Computed values

normal spinel magnesium orthostannate (Fd3̄m, no. 227) by PBEsol (remark: without LO-TO splitting) -> highest phonon wavenumber at q = 0 (without LO–TO splitting) 699 cm-1
VCoSi (F-43m) by PET-OMat-S (machine-learned potential) (remark: without LO-TO splitting) -> highest phonon wavenumber at q = 0 (without LO–TO splitting) 356 cm-1
tetragonal ordered AlAs₀.₅Sb₀.₅ (P4̄m2, no. 115), under biaxial strain of +2% in the (001) plane by PBE (remark: without LO-TO splitting) -> highest phonon wavenumber at q = 0 (without LO–TO splitting) 340 cm-1
cubic lithium iodide (Fm3̄m, no. 225), uniaxial strain ε = -2% along [001] by MACE-MPA-0 (machine-learned potential) (remark: without LO-TO splitting) -> highest phonon wavenumber at q = 0 (without LO–TO splitting) 142 cm-1; vs experiment: LiI (Fm-3m): highest zone-centre phonon 144 cm⁻¹ (film, far-infrared transmission)
hcp titanium by PET-OMAD-S (machine-learned potential) (remark: without LO-TO splitting) -> highest phonon wavenumber at q = 0 (without LO–TO splitting) 228 cm-1
cubic LaZn (Pm3̄m, no. 221) by PBEsol (remark: without LO-TO splitting) -> highest phonon wavenumber at q = 0 (without LO–TO splitting) 122 cm-1
tetragonal CdZn₂O₃ (I4̄m2, no. 119) by PET-OMAD-S (machine-learned potential) (remark: without LO-TO splitting) -> highest phonon wavenumber at q = 0 (without LO–TO splitting) 504 cm-1
trigonal TaRe₂ (P3̄m1, no. 164) by PBEsol (remark: without LO-TO splitting) -> highest phonon wavenumber at q = 0 (without LO–TO splitting) 196 cm-1
macedonite (lead titanate), at p = 5 GPa by PET-OMAD-S (machine-learned potential) (remark: without LO-TO splitting) -> highest phonon wavenumber at q = 0 (without LO–TO splitting) 589 cm-1; vs experiment: PbTiO3 (tetragonal, P4mm) at ambient pressure: highest zone-centre phonon 794 cm⁻¹ (single crystal, A1(LO3) mode, Raman)
Zn2SeTe (P-4m2) by PBEsol (remark: without LO-TO splitting) -> highest phonon wavenumber at q = 0 (without LO–TO splitting) 195 cm-1
niggliite (PtSn), at p = 6 GPa by PBEsol (remark: without LO-TO splitting) -> highest phonon wavenumber at q = 0 (without LO–TO splitting) 205 cm-1
VWN2 (Imm2) by r2SCAN (remark: without LO-TO splitting) -> highest phonon wavenumber at q = 0 (without LO–TO splitting) 654 cm-1
GaAlN2 (R3m) by PBEsol (remark: without LO-TO splitting) -> highest phonon wavenumber at q = 0 (without LO–TO splitting) 778 cm-1
tetragonal ordered Ga₀.₇₅Al₀.₂₅P (I4̄2m, no. 121) by PBEsol (remark: without LO-TO splitting) -> highest phonon wavenumber at q = 0 (without LO–TO splitting) 438 cm-1
tetragonal B₂AlSb₃ (I4̄m2, no. 119) by PBEsol (remark: without LO-TO splitting) -> highest phonon wavenumber at q = 0 (without LO–TO splitting) 562 cm-1
perovskite-type Sc₃InB by PBE (remark: without LO-TO splitting) -> highest phonon wavenumber at q = 0 (without LO–TO splitting) 436 cm-1
rhombohedral ordered Ga₀.₇₅Al₀.₂₅As (R3m, no. 160) by PBEsol (remark: without LO-TO splitting) -> highest phonon wavenumber at q = 0 (without LO–TO splitting) 367 cm-1
tetragonal TiSi₃C₄ (P4̄m2, no. 115) by PBEsol (remark: without LO-TO splitting) -> highest phonon wavenumber at q = 0 (without LO–TO splitting) 856 cm-1
HfNb3N4 (P-6m2) by r2SCAN (remark: without LO-TO splitting) -> highest phonon wavenumber at q = 0 (without LO–TO splitting) 650 cm-1
wurtzite AlN (P63mc), at 8 GPa by revTPSS (remark: without LO-TO splitting) -> highest phonon wavenumber at q = 0 (without LO–TO splitting) 746 cm-1; vs experiment: AlN (F-43m): highest zone-centre phonon 646 cm⁻¹ (film, infrared spectroscopic ellipsometry)
tetragonal NiRu (P4/mmm, no. 123) by PBEsol (remark: without LO-TO splitting) -> highest phonon wavenumber at q = 0 (without LO–TO splitting) 242 cm-1
Janus SnSSe, under biaxial strain of +2% in the (0001) plane by SevenNet-l3i5+D3(BJ) (machine-learned potential) (remark: without LO-TO splitting) -> highest phonon wavenumber at q = 0 (without LO–TO splitting) 292 cm-1
tetragonal In₂GaN₃ (I4̄m2, no. 119) by PBEsol (remark: without LO-TO splitting) -> highest phonon wavenumber at q = 0 (without LO–TO splitting) 607 cm-1
orthorhombic cobalt monoboride (Pnma, no. 62) by PET-OMAD-S (machine-learned potential) (remark: without LO-TO splitting) -> highest phonon wavenumber at q = 0 (without LO–TO splitting) 717 cm-1
rocksalt hafnium carbide (Fm3̄m, no. 225), uniaxial strain ε = -1.5% along [001] by PET-OMAD-S (machine-learned potential) (remark: without LO-TO splitting) -> highest phonon wavenumber at q = 0 (without LO–TO splitting) 457 cm-1
Ga2PSb (I-42d) by PET-OMAD-S (machine-learned potential) (remark: without LO-TO splitting) -> highest phonon wavenumber at q = 0 (without LO–TO splitting) 349 cm-1
CsCl-type ruthenium aluminide, at p = 5 GPa by PET-OMAD-S (machine-learned potential) (remark: without LO-TO splitting) -> highest phonon wavenumber at q = 0 (without LO–TO splitting) 332 cm-1
TaTiMo (P3m1) by r2SCAN (remark: without LO-TO splitting) -> highest phonon wavenumber at q = 0 (without LO–TO splitting) 217 cm-1
tetragonal zirconia, uniaxial strain ε = +3% along [110] by PBEsol (remark: without LO-TO splitting) -> highest phonon wavenumber at q = 0 (without LO–TO splitting) 632 cm-1; vs experiment: unstrained ZrO2 (tetragonal, P42/nmc): highest zone-centre phonon 648 cm⁻¹ (powder, Raman spectroscopy)
cubic potassium magnesium chloride by PBE (remark: without LO-TO splitting) -> highest phonon wavenumber at q = 0 (without LO–TO splitting) 262 cm-1
D022 titanium trialuminide (I4/mmm, no. 139), under biaxial strain of +1.5% in the (001) plane by LDA (remark: without LO-TO splitting) -> highest phonon wavenumber at q = 0 (without LO–TO splitting) 333 cm-1
hexagonal Ru₂PtNi (P6̄m2, no. 187) by PET-OMAD-S (machine-learned potential) (remark: without LO-TO splitting) -> highest phonon wavenumber at q = 0 (without LO–TO splitting) 262 cm-1